{"compound": "BiCu2Na4Rb6Sb3", "space_group": "R-3m", "method": "HSE06", "bandgap calculated with spin–orbit coupling (SOC) [eV]": 0.95}
{"compound": "Ga3MnHf5", "space_group": "P63/mcm", "method": "r²SCAN", "bulk modulus [GPa]": 126}
{"compound": "Hf3Sr8Ge5O24", "space_group": "I41/a", "system": "(101)-oriented surface", "method": "r²SCAN", "remark": "may be polar", "surface energy [J m-2]": 1.3}
{"compound": "GaScZnO4", "space_group": "P2/m", "method": "HSE06", "calculated smallest direct band-gap energy Eg,dir [eV]": 4.34, "bandgap calculated with spin–orbit coupling (SOC) [eV]": 4.26}
{"compound": "Ge7V3O20", "space_group": "Cmmm", "method": "r2SCAN+U", "rigidity modulus [GPa]": 147, "Young's modulus [GPa]": 371}
{"compound": "BeCo3Al8O16", "space_group": "P63mc", "method": "r2SCAN+U", "bulk modulus [GPa]": 213}
{"compound": "Hf3GeN", "space_group": "Cmcm", "system": "neutral V_N center", "method": "r²SCAN", "total magnetic moment change ΔM upon vacancy formation [μ_B]": 0.00}
{"compound": "Hf3Al16Gd12O48", "space_group": "R-3", "method": "r²SCAN", "remark": "the magnetic order is undecided", "max. atomic moment [μ_B]": 6.87, "magnetization [T]": 0.00, "energy by which FM order is favored over the best competing order [meV per magnetic atom]": 0.0}
{"compound": "Tl2Ti2O5", "space_group": "Pbam", "method": "r²SCAN", "rigidity modulus [GPa]": 36, "Young's modulus [GPa]": 93}
{"compound": "BP", "space_group": "P63mc", "system": "start: r²SCAN", "measured": "BP (F-43m): smallest direct gap = 4.25 eV (film, photo- and electroreflectance)", "method": "G₀W₀@r2SCAN", "lowest direct QP gap from one-shot GW starting from r2SCAN [eV]": 4.14, "difference between the direct and fundamental band gaps (G0W0 from r2SCAN) [eV]": 1.90}
{"compound": "L10 CdPd", "system": "(110)-oriented surface", "method": "r²SCAN", "WF [eV]": 4.2}
{"compound": "Ca7K2", "space_group": "P-3m1", "method": "r2SCAN+rVV10", "max. atomic moment [μ_B]": 0.08, "magnetization [T]": 0.00, "unsigned degree of spin polarisation at EF [%]": 0.00, "energy by which FM order is favored over the best competing order [meV per magnetic atom]": -14}
{"compound": "Zr13Hg6N8", "space_group": "P-3m1", "system": "(0001) surface", "method": "r²SCAN", "molecular H2O adsorption energy (DFT, r2SCAN) [eV]": -0.26}
{"compound": "Mg3Gd2Si3O12", "space_group": "I41/acd", "method": "r²SCAN", "ρ [g/cm³]": 5.08, "formation energy with respect to competing phases [meV atom⁻¹]": 16, "atomisation energy per atom [eV/atom]": 6.32}
{"compound": "Zn3Pd3RhLi", "space_group": "R-3m", "method": "r²SCAN", "magnetization M [μB/atom]": 0.0}
{"compound": "FeW7Se16", "space_group": "P-6m2", "method": "r²SCAN", "rigidity modulus [GPa]": 23, "Young's modulus [GPa]": 56}
{"compound": "Rh4ScSi2", "space_group": "P42/mnm", "method": "PBEsol", "volume per atom [Å3/atom]": 15}
{"compound": "Cd3K2Te4", "space_group": "Pnma", "system": "neutral V_Cd center, Cd-rich", "method": "r2SCAN+rVV10", "energy of formation [eV]": 2.1}
{"compound": "TiSi17N24", "space_group": "Pm", "system": "(001)-oriented surface", "method": "r²SCAN", "surface energy [J m-2]": 2.1}
{"compound": "Th2Tc2FeCoSi4", "space_group": "Ibam", "system": "(001) surface", "method": "r²SCAN", "surface energy [J m-2]": 1.6}
{"compound": "Mo9Zn7Al20", "space_group": "C2/m", "system": "(62-1) surface", "method": "r²SCAN", "WF [eV]": 4.4}
{"compound": "Pt2Co", "space_group": "P63/mmc", "method": "r²SCAN", "max. atomic moment [μ_B]": 2.27, "magnetization [T]": 0.00, "unsigned degree of spin polarisation at EF [%]": 0.00, "energy by which FM order is favored over the best competing order [meV per magnetic atom]": -20}
{"compound": "chalcopyrite BeSiN2", "system": "Cu_i center", "method": "the study of a defect (r2SCAN, against HSE06's band edges)", "E_f(defect) at EF = (EV + EC)/2 for the most favorable chemical potentials [eV]": 4.64, "E_f(Cu_i) at EF = E_VBM + Eg/2 with μ_Cu at its elemental value [eV]": 4.64}
{"compound": "BeSiP2", "space_group": "Pna21", "method": "r²SCAN", "bulk modulus [GPa]": 99}